SevenNet-0 (machine-learned potential) gives Ag2Nb2O3Se3 (space group R3) (at a pressure of 4 GPa) a volume of 17 Å^3/atom.

WC predicts that intermetallic TiCoAgAl (space group P4mm) (ε_biax = -3.6% in the (001) plane) has a volume of 14 Å^3/atom.

PET-OMat-S (machine-learned potential) predicts that ZrSe2 (space group P42/nmc) has a volume of 25 Å^3/atom.

PET-OMat-S (machine-learned potential) gives ordered Sn0.5Si1.5GeC (space group Cm) (ε_biax = +0.5% in the (001) plane) a volume of 17 Å^3/atom.

revPBE predicts that SbNiO3 (space group R-3c) has a volume of 11 Å^3/atom.

PBE+U gives Ca3Ge2MnO8 (space group C2/c) a volume of 13 Å^3/atom.

DFT (PBEsol) predicts that titanium monophosphide (space group P6_3/mmc) has a volume of 15 Å^3/atom.

PET-MAD-S 1.6 (machine-learned potential) predicts that ordered InTe0.5S0.5 (space group Fmmm) (ε_biax = -2% in the (100) plane) has a volume of 29 Å^3/atom.

Experiment gives unstrained SiC (F-43m) a volume of 10.35 Å³/atom (diffraction). PET-MAD-S 1.6 (machine-learned potential) gives 3C-silicon carbide (ε_biax = -0.5% in the (001) plane) a volume of 10 Å^3/atom.

SevenNet-l3i5 (machine-learned potential) gives vanadium molybdenum carbide (VMoC) (space group P3m1) (ε_biax = +0.5% in the (11-20) plane) a volume of 12 Å^3/atom.

DFT (PBEsol) gives hafnium tin oxide (HfSnO4) (space group R-3m) (at a pressure of 2.5 GPa) a volume of 11 Å^3/atom.

DFT (PBEsol) gives GeSb7Zr4 (space group Pm) (ε_biax = -0.8% in the (001) plane) a volume of 23 Å^3/atom.

In experiments on unstrained Ti (P63/mmc), the volume is 17.64 Å³/atom (diffraction). MEAM (force field) predicts that alpha-titanium (space group P6_3/mmc) (ε_biax = +1.6% in the (0001) plane) has a volume of 18 Å^3/atom.

MACE-MPA-0 (machine-learned potential) gives CSi7 (space group P-43m) a volume of 17 Å^3/atom.

PBE+D3(BJ) gives ordered Li3SeCl0.5I0.5 (space group P4/mmm) a volume of 22 Å^3/atom.

In the lab, unstrained BaTiO3 (P4mm) shows a volume of 12.85 Å³/atom (diffraction). DFT (r2SCAN) predicts that tetragonal barium titanium oxide (space group P4mm) (ε_biax = +1% in the (100) plane) has a volume of 13 Å^3/atom.